We ran MS2 on ZnCuRh4O8 (space group F-43m, No. 216) (under biaxial strain of -3.6% in the (111) plane) and found that its density of states within about 0.4 eV of the Fermi level is 0.381 states/eV per atom. When La2S2Te (space group P-3m1, No. 164) (in the Nd2S2Te lattice) is calculated with SevenNet-0 (machine-learned potential), the lowest optical phonon at the zone centre (negative if imaginary) is 68.23 cm⁻¹. When Sn5Sb (space group Cm, No. 8) is calculated with DFT (PBE), the formation energy is 0.0 eV/atom. When ZnTe (space group F-43m) (+1.5% biaxial strain in the (001) plane) is calculated with bond-order (force field), the volume is 28 Å³/atom. Experimentally, unstrained ZnTe (F-43m) has a volume of 28.22 Å³/atom (diffraction). We ran rev-vdW-DF2 on InAlSeTe (space group P3m1, No. 156) and found that its formation energy is -0.4 eV/atom. When Sn3S5Se (space group Cm, No. 8) is calculated with PBE+D3(BJ) (remark: doubtful), the electron effective mass is 0.36 m_e. When AlB3N4 (space group P-6m2) is calculated with DFT-LDA, the calculated band gap is 2.2 eV. When IrCoGeSi (space group P21) (+2% uniaxial strain along [001], other dimensions held) is calculated with DFT-LDA (remark: doubtful: the average over energy may be far from the value at the Fermi level itself, and can even change the other way), the density of states within about 0.2 eV of the Fermi level is 0.377 states/eV per atom. We ran MACE-MPA-0 (machine-learned potential) on cubic NbN and found that its longitudinal speed of sound in a polycrystal is 7.220 km/s, its transverse speed of sound in a polycrystal is 2.812 km/s and its elastic Debye temperature is 426.6 K. As measured, it has a Debye temperature of 363 K (calorimetric, heat capacity). As measured, NbN (hexagonal epsilon-NbN, P63/mmc) has a longitudinal speed of sound of 8.77 km/s (ceramic, 300 K, ultrasonic interferometry) and a transverse speed of sound of 4.91 km/s (ceramic, 300 K, ultrasonic interferometry). When ScInSiGeO7 (space group C2) (C2 order with 100% unlike pairs) is calculated with r2SCAN meta-GGA, the formation energy is -2.7 eV/atom. We ran DFT (PBE) on ScMnNi4In2 (space group R-3m) (-0.75% biaxial strain in the (0001) plane) and found that its strain normal to the (0001) plane is 0.511 %. When MoW2O9 (space group Cmmm, No. 65) (+3% strain applied along the [001] axis) is calculated with PBE0, the calculated band gap is 1.9 eV. When HfTi2V2N5 (space group R-3m) (-0.8% uniaxial strain along [0001]) is calculated with DFT (PBEsol), the density of states within about 0.2 eV of the Fermi level is 0.497 states/eV per atom, the energy relative to the unstrained cell is 0.703 meV/atom and the uniaxial stress, positive in tension is -2.855 GPa. We ran TPSS on GePbCSn (space group Pmm2, No. 25) and found that its density of states within about 0.2 eV of the Fermi level is 0.366 states/eV per atom and its mean Fermi velocity is 6.169 10⁵ m/s. We ran r2SCAN meta-GGA on CdHgSSe (space group P3m1) and found that its lowest optical phonon at the zone centre (negative if imaginary) is 18.62 cm⁻¹. We ran PBE+U on Cu4NCl (space group P-43m, No. 215) and found that its hole mass (harmonic mean over directions) is 0.982 m_e. When Pb2Ge5Si5 (space group P3m1) (+1.6% biaxial strain in the (0001) plane) is calculated with r2SCAN meta-GGA, the lattice constant a is 4.153 Å, the lattice constant c is 19.97 Å, the density is 5.110 g/cm³, the mean distance to the nearest neighbour is 2.438 Å, the shortest distance from Si to its first shell of neighbours is 2.395 Å and the longest distance from Si to its first shell of neighbours is 2.601 Å. We ran r2SCAN meta-GGA on RbLuO2 (space group R-3m, No. 166) (remark: without LO-TO splitting) and found that its highest zone-center phonon is 496 cm-1. We ran DFT-LDA on a freestanding sheet of Ta2PdS6 and found that its density of states within about 0.2 eV of the Fermi level is 0.146 states/eV per atom. We ran GFN1-xTB (tight binding) on WMoS2Se2 (space group P3m1) and found that its calculated band gap is 1.0 eV. Experimentally, WMoS2Se2 (alloy, P63/mmc) has an optical gap of 1.74 eV (nanostructure, UV-Vis absorbance). We ran MACE-MPA-0 (machine-learned potential) on Zr3Ti4N7 (space group R3m, No. 160) and found that its lowest optical phonon at the zone centre (negative if imaginary) is 79.56 cm⁻¹. When BaSrPt10 (space group P6/mmm) (+2% biaxial strain in the (0001) plane) is calculated with DFT (PBE), the lattice constant a is 5.648 Å, the lattice constant c is 8.631 Å, the density is 15.15 g/cm³, the mean distance to the nearest neighbour is 2.794 Å, the shortest distance from Ba to its first shell of neighbours is 3.261 Å and the longest distance from Ba to its first shell of neighbours is 3.559 Å. We ran HSE06@PBE on WMoO6 (space group P21, No. 4) (-1.5% strain applied along the [010] axis) and found that its calculated smallest direct gap is 3.165 eV. We ran DFT (PBE) on Pt2AgCu5 (space group Cmmm, No. 65) and found that its volume is 14 Å³/atom.